* paraelectric LiNbO3 in R-3c: B3LYP (remark: without LO-TO splitting) maximum zone-center phonon frequency (no LO-TO splitting) 881 1/cm [experiment: LiNbO3 (R-3): highest zone-centre phonon = 738 cm⁻¹ (powder, Raman scattering)]
* CrO6TbTe in P-31c: r²SCAN+U average volume per atom 12 Å^3/atom
* MgAg3Sn in Cmcm, (131) surface: r²SCAN work function φ 4.1 eV
* CaFeLaMoO6 in Pc: derived from displacements and Berry phases for the dielectric response (r²SCAN+U) mean polar phonon frequency 197 1/cm
* LuNi2 Laves phase: r²SCAN E_form -0.5 eV atom⁻¹
* K2NiF4-type MnO4Sr2, gap: G0W0, wavelength: 248, period: 100, width: 30, height: 150: Meep, on r²SCAN with the gap of VASP's G₀W₀@r²SCAN wire grid polarizer contrast ratio at 248 nm 23.1 dB, wire-grid transmission for the passed polarisation at 248 nm 50 %
* AsPdSb in P2_13: r²SCAN+rVV10 theoretical density 8.23 g/cm3, E_compound − E_competing phases 10 meV per atom, cohesive energy Ec 3.78 eV atom⁻¹, DOS at EF 0.24 per eV per atom
* Li3NbS4 in P-43m: r²SCAN theoretical density 1.80 g/cm3, E_compound − E_competing phases 50 meV per atom, cohesive energy Ec 4.18 eV atom⁻¹ [experiment: Li3NbS4 (rock salt): density = 2.92 g/cm³ (powder, mechanochemically prepared, may contain amorphous phase, gas pycnometry)]
* Br6Ga2Sr in R3: r²SCAN+rVV10 theoretical density 3.89 g/cm3, E_compound − E_competing phases 16 meV per atom, cohesive energy Ec 3.23 eV atom⁻¹
* Al3La2Sn in P6/mmm: r²SCAN, from the optical spectrum plasma frequency of the Drude term 3.18 eV
* CrMoO7V in P-1: Boltzmann equation in r²SCAN+U κC/(κP + κC) at T = 300 K (r2SCAN+U phonon BTE) 18.07 %, average phonon linewidth-to-frequency ratio at 300 K from the Boltzmann transport equation with r2SCAN+U 2.84 %
* Ag2HgSe2 in C2/m: r²SCAN+rVV10 bulk modulus B0 30 GPa
* Ca3TlN in Pm-3m: r²SCAN shear modulus of elasticity 38 GPa, Young modulus 92 GPa
* hexagonal BaSe3Zr in P6_3/mmc: G₀W₀@r²SCAN G0W0 electron lifetime at 2 eV 10.1 fs, G₀W₀ IMFP for 2 eV electrons 1.9 nm, G₀W₀ IMFP for 5 eV electrons 2.1 nm, τh at 2 eV (G₀W₀) 4.9 fs, G0W0 hole inelastic mean free path at 2 eV 1.7 nm
* AsInS4 in P2/m: r²SCAN+rVV10 (remark: without scattering by electrons) BTE-calculated LTC along the a axis at 300 K using r2SCAN 7.01 W/(m K), κph(300 K) parallel to b from the Peierls–Boltzmann equation at the r²SCAN level 6.58 W/(m K), c-axis lattice thermal conductivity at 300 K from the Boltzmann transport equation with r2SCAN 1.66 W/(m K), isotropic average of the lattice thermal conductivity tensor at 300 K without isotopic disorder (phonon Boltzmann equation, r2SCAN meta-GGA) 5.09 W/(m K), lattice thermal conductivity along the most conductive direction at 300 K (dispersion-corrected r2SCAN) 7.0 W/(m K)
* BaBiPd2(100) in Pnma: r²SCAN surface energy per unit area 0.6 J/m²
* Mn3O8Ta2 in I4_1/a: derived from displacements and Berry phases for the dielectric response (r²SCAN+U) ω_min of the polar optical modes 37 1/cm
* K2S2 in P-62m: r²SCAN+rVV10 theoretical density 1.99 g/cm3, E_compound − E_competing phases -30 meV per atom, cohesive energy Ec 3.11 eV atom⁻¹ [experiment: density = 1.973 g/cm³]
* Ge6Y5 in Cmmm: r²SCAN median-to-maximum ratio of the plasma frequencies along the three principal axes 0.53, total solar absorptance of a smooth, flat surface 48 %, light transmittance τv of a layer of thickness 10 nm under daylight illumination 28.9 %, LSPR quality factor −ε′/ε″ (λ = 555 nm) 0.00, optical reflectivity at a wavelength of 555 nm 45 %, absolute reflectance anisotropy between polarizations at 555 nm 5 points
* NbSiZr in I4/mmm: r²SCAN E_form -0.8 eV atom⁻¹
* Zr2SeS2 in C2/m: r²SCAN magnetic moment 0.0 μB per atom
* Ca(N3)2 in Fddd: B3LYP average volume per atom 14 Å^3/atom
* Lu2SeS2 in Immm: AMSET without the carriers' screening of phonons (r²SCAN's bands fitted to HSE06's, with spin-orbit coupling) POP share of the total hole scattering rate at 600 K (pure crystal) 98 %, ratio of the maximum p-type power factor along the best axis to the worst-axis power factor at the same carrier concentration (AMSET, 600 K) 3.6, maximum p-type power factor along the best axis at 600 K from AMSET 11.0 μW/(cm K²), electrical conductivity σ computed with AMSET for 10¹⁹ cm⁻³ hole doping at 600 K 13 S/cm, hole drift mobility μ computed using AMSET at a carrier density of 10¹⁹ cm⁻³ and 600 K 8 cm²/(V s)
* chalcopyrite CuGaS2: r²SCAN BTE-calculated LTC along the a axis at 300 K using r2SCAN 10.67 W/(m K), κph(300 K) parallel to b from the Peierls–Boltzmann equation at the r²SCAN level 10.67 W/(m K), c-axis lattice thermal conductivity at 300 K from the Boltzmann transport equation with r2SCAN 12.10 W/(m K), mean free path above which phonons carry half of the heat at 300 K (Boltzmann transport, r²SCAN) 216.5 nm, isotropic average of the lattice thermal conductivity tensor at 300 K without isotopic disorder (phonon Boltzmann equation, r2SCAN meta-GGA) 11.21 W/(m K), τ_4ph⁻¹/τ_tot⁻¹ for heat-carrying modes (r2SCAN-BTE, T = 300 K) 12.8 % [experiment: thermal conductivity = 9.3 W/(m K) (295 K)]